Calculated properties

Cs2CaZnBr6 (Fm-3m) | PBE | V/N 34.4 Å³ per atom
RuSbS (P21/c) | MACE-MPA-0 (machine-learned potential) | V/N 18.8 Å³ per atom
ZrCo6Si2Ge4 (P-6m2) | PET-OMat-S (machine-learned potential) | V/N 12.9 Å³ per atom
BaSrF2I2 (P21/m) | SevenNet-0 (machine-learned potential) | V/N 35.5 Å³ per atom
PdNiGe2 (palladium nickel germanide) (Pmc21) | PBEsol | V/N 14.4 Å³ per atom
CaPbTe2 (R-3m) | PET-OMat-S (machine-learned potential) | V/N 34.4 Å³ per atom
Sr2ZrRuO6 (strontium zirconium ruthenium oxide) (I4/m) | revPBE | V/N 13.6 Å³ per atom
zincblende InAs | PBEsol | V/N 28.3 Å³ per atom [experimental value: volume 27.79 Å³/atom (diffraction)]
anti-CdCl2-type Cs2O (R-3m) | SevenNet-l3i5 (machine-learned potential) | V/N 36.2 Å³ per atom [experimental value: volume 33.10 Å³/atom (diffraction)]
Sn3CSi8 (C222) | PBEsol | V/N 20.8 Å³ per atom
intermetallic Mn2NiZn (P4/mmm) | PBEsol | V/N 12.3 Å³ per atom
CsAsO2 (Pbcm) | MACE-MPA-0+D3(BJ) (machine-learned potential) | V/N 22.9 Å³ per atom